Within TASK, MgAl₂Se₄ spinel is found to have a hole effective mass (harmonic mean over directions) of 0.680 m₀.
Au1 Ca2 O6 Y1 in Fm3̄m, cubic was studied in LDA, where its formation energy equals -2.33 eV atom⁻¹.
Rb2NaRhI6 in P-3m1 was studied in r²SCAN+D3(BJ), where its hole effective mass (harmonic mean over directions) equals 0.987 m₀ and its largest normal-mode wavenumber at the simulation cell's Brillouin-zone center equals 205.8 1/cm.
Within r2SCAN, La1 P1 Se1 Sr1 in R3m, rhombohedral is found to have a mean atomic volume of 29.6 Å^3/atom.
TaNbCo in Fmmm was studied in r2SCAN, where its ρ(300 K) equals 50.1 μΩ cm.
Within r²SCAN+SOC, Pd3 Zr1 in I4/mmm, tetragonal is found to have a calculated band gap of 0.00 eV.
Br3 Hg1 Li1 in C2/m, monoclinic was studied in r²SCAN+D3(BJ), where its formation energy equals -1.15 eV atom⁻¹.
Al3 As1 Sb2 in I4̄m2, tetragonal (-3% uniaxial strain parallel to [001]) was studied in RS-DDH, where its calculated lowest direct band-gap energy E_dir equals 1.351 eV.
Al3 In1 N3 P1 in Pm, monoclinic (biaxially strained by -2.25% in the (001) plane) was studied in PBEsol, where its mean atomic volume equals 13.3 Å^3/atom.
Ag2 Ge1 Mg1 Se4 in I4̄, tetragonal was studied in r2SCAN, where its calculated band gap equals 1.00 eV.
Within PBEsol, ZnPb2HgS4 in P-42m (remark: doubtful) is found to have an average high-frequency dielectric constant of 8.218 and an orientationally averaged refractive index in the long-wavelength limit of 2.867.
Within PBEsol, InAlAsSb in Pmm2 (+2.4% uniaxial strain along [010]) is found to have a strain-induced change in total energy of 3.636 meV atom⁻¹ and a longitudinal stress in uniaxial tension (+) or compression (−) of 1.692 GPa.
CaInCl3 in Cmcm was studied in r2SCAN, where its conduction-band effective mass equals 1.46 m₀.
Within TM, La2 Pb3 Pt1 in Imm2, orthorhombic is found to have a mean density of states in a window of roughly ±0.2 eV centred on EF of 0.621 states/eV per atom.
Within PET-OMAD-S (machine-learned potential), hexagonal Li3P in P63/mmc (remark: without LO-TO splitting) is found to have a maximum zone-center phonon frequency (no LO-TO splitting) of 485 1/cm.
gamma′-GaSe in R3̄m, rhombohedral was studied in r²SCAN+D3(BJ) (remark: without LO-TO splitting), where its maximum zone-center phonon frequency (no LO-TO splitting) equals 311 1/cm. Experimentally, GaSe (R-3m) has a highest zone-centre phonon of 308 cm⁻¹ (film, 75 nm, Raman).